Simulation summary

Ga substituting for Al (next to 6 Al, 2 Co, 2 Rh and 4 Ru) in Al6CoRhRu4 (space group P4mm) (8.33% Ga substitution) was studied in PBEsol (remark: doubtful), where its density of states within about 0.4 eV of the Fermi level equals 0.552 states/eV per atom. Within rVV10, a 2D slab of ordered W0.5Mo0.5O3 (space group Pm) (number of layers: 1) is found to have a mean distance to the nearest neighbour of 1.791 Å, a height between the outermost atoms of 6.443 Å, a lattice constant a of 3.732 Å and a lattice constant b of 3.856 Å. ordered Zr0.25Ti0.75Re2 (space group P3m1) was studied in AM05, where its density of states within about 0.4 eV of the Fermi level equals 1.081 states/eV per atom. hcp Os (10-10) (slab thickness = 9.4 Å) was studied in rev-vdW-DF2, where its calculated band gap equals 0.0 eV. As measured, bulk Os (P63/mmc) has a band gap of 0 eV (a metal, no gap). Within r2SCAN, 8H-SiC is found to have a calculated widest gap near the Fermi level of 2.131 eV and a calculated gap between filled and empty levels of 2.131 eV. Experimentally, SiC (P63mc) has a band gap of 2.86 eV (8H, indirect, exciton gap). Within PBEsol, neutral Sb on the Mg site in byströmite (MgSb2O6) (36-site supercell) is found to have a calculated widest gap near the Fermi level of 0.474 eV and a calculated gap between filled and empty levels of 0.000 eV. In the lab, undoped MgSb2O6 (P42/mnm) shows a band gap of 4.05 eV (powder, UV-vis diffuse reflectance). A 2D slab of ordered InTe0.5Se0.5 (space group R3m) (number of layers: 1) was studied in rev-vdW-DF2, where its calculated band gap equals 1.0 eV. MnPdSi (space group P-62m) was studied in r2SCAN, where its density of states within about 0.4 eV of the Fermi level equals 0.380 states/eV per atom, its spin polarisation near the Fermi level equals -29.73 % and its largest spin moment on one atom equals 3.680 μB.